DFT results

- HfSnS4 (P-3m1): LDA computed band gap 0.90 eV
- Ba₂LuRuO₆ (Fm-3m), initial space group P-1: SOGGA (remark: not the ground state) volume per atom 13.8 Å^3/atom [lab value: volume = 14.15 Å³/atom (diffraction)]